Simulation summary

Ba4Zr3SnO12 (P4/mmm) | DFT (PBE) | theoretical lowest direct bandgap 3.084 eV
TaNbO5 (Pm), ε_biax = +1.2% in the (001) plane | HSE06 hybrid DFT | theoretical lowest direct bandgap 3.333 eV
MgZn5O6 (P3m1), +2% uniaxial strain along [1-100], other dimensions held | DFT-LDA | theoretical lowest direct bandgap 0.865 eV
LaBiLu2O6 (Pm) | HSE06@PBE | theoretical lowest direct bandgap 4.425 eV
sodium hydroxide (P4/nmm) | HSE06@PBE | theoretical lowest direct bandgap 5.253 eV
TiSi2O6 (C2) | HSE06 hybrid DFT | theoretical lowest direct bandgap 5.922 eV
Ag2ClBr (R-3m) | DFT-LDA | theoretical lowest direct bandgap 0.436 eV
BST50 (Amm2), ε_biax = -0.5% in the (010) plane | DFT (PBE) | theoretical lowest direct bandgap 2.351 eV [lab value: BaSrTi2O6 (alloy, Pm-3m): smallest direct gap 3.96 eV (film, optical transmittance)]
Cd2ZnTe3 (Cmc2_1), ε_biax = -1% in the (010) plane | DFT (PBEsol) | theoretical lowest direct bandgap 0.801 eV
YLu3Ni4Sb4 (P-43m), under 12 GPa pressure | optB88-vdW | theoretical lowest direct bandgap 0.320 eV
potassium tungstate (C2/m), under 9 GPa pressure | r2SCANh | theoretical lowest direct bandgap 5.996 eV
Li2TiWO6 (P4/mmm) | DFT (PBEsol) | theoretical lowest direct bandgap 0.853 eV
zinc-blende aluminum phosphide (F-43m), ε_[110] = -3%, uniaxial | DFT-LDA | theoretical lowest direct bandgap 2.919 eV [lab value: unstrained AlP (F-43m): smallest direct gap 3.6 eV (298 K, at zone centre)]
CaSrSn2O6 (P4/mmm), at 8 GPa | DFT (PBEsol) | theoretical lowest direct bandgap 2.181 eV
CdHgI4 (P-4m2) | r2SCANh | theoretical lowest direct bandgap 2.439 eV
Bi2AsSb3Se4Te5, freestanding sheet, uniaxial Δa/a0 = +2.4%, with a the shortest lattice vector | HSE06@PBE | theoretical lowest direct bandgap 1.054 eV
In3GaP4 (P-4m2), ε_biax = +0.8% in the (001) plane | DFT (PBE) | theoretical lowest direct bandgap 0.542 eV [lab value: In0.75Ga0.25P (P63mc): band gap 1.6 eV (nanostructure, 10 K, photoluminescence assigned to band-to-band emission)]
NaCl-type silver iodide | PBE0@PBE | theoretical lowest direct bandgap 3.930 eV [lab value: AgI (wurtzite, P63mc): band gap 2.8 eV (300 K)]
ZrSi7C8 (P3m1) | revPBE | theoretical lowest direct bandgap 0.685 eV
LiCuHBr (R3m) | r2SCAN meta-GGA | theoretical lowest direct bandgap 2.780 eV
ZnCdSSe (Pm), +2% [010] uniaxial strain, lateral dimensions fixed | DFT (PBE) | theoretical lowest direct bandgap 0.828 eV [lab value: Cd0.5Zn0.5S0.5Se0.5 (wurtzite, P63mc): band gap 2.43 eV (film, 300 K, optical transmission)]
LiBiTi2O6 (R3), -1% biaxial strain in the (0001) plane | HSE06 hybrid DFT | theoretical lowest direct bandgap 4.183 eV
TiSiC2 (P3m1) | HSE06 hybrid DFT | theoretical lowest direct bandgap 1.662 eV
SnGeSi6 (P-42m), +2.25% [110] uniaxial strain, lateral dimensions fixed | PW91 (remark: doubtful: the gap is so narrow that the bands may be crossed or inverted) | theoretical lowest direct bandgap 0.133 eV